PBE+D3(BJ) gives monoclinic WMoS2Se2 (Pm) a mean atomic volume of 18.5 Å³ per atom.
HSE06 gives a sheet of MnBi2S2Te2 (remark: doubtful) a valence band maximum below the vacuum level of 4.77 eV.
PBE predicts that hexagonal indium monophosphide (InP) (P63/mmc) has a mean atomic volume of 21.6 Å³ per atom. Experimentally, InP (F-43m) has a volume of 25.03 Å³/atom (diffraction).
PBE+D3(BJ) gives Al5As4Sb (I-4m2) (-0.5% biaxial strain in the (001) plane) a theoretical minimum direct band gap of 1.230 eV.
PET-OMat-S (machine-learned potential) gives O3-NaScO2 (R-3m) (+1.5% biaxial strain in the (0001) plane) an energy difference ΔE with respect to the unstrained lattice of 5.082 meV atom⁻¹ and a mean in-plane stress σ∥ (positive = tensile) of 4.405 GPa.
PBE0@PBE predicts that InYAl2N4 (P-42m) has a theoretical Eg of 3.14 eV.
r2SCAN predicts that monoclinic SiGe2N4 (P21/m) (under biaxial strain of +1.5% in the (001) plane) has a longest N bond length in the first coordination shell of 1.863 Å and an ε⊥ (normal to the (001) plane) of -1.133 %.
PBEsol gives Mg3Zn3W2N8 (Pm) (+1.5% biaxial strain in the (001) plane) a longest Mg bond length in the first coordination shell of 2.134 Å and an ε⊥ (normal to the (001) plane) of -1.315 %.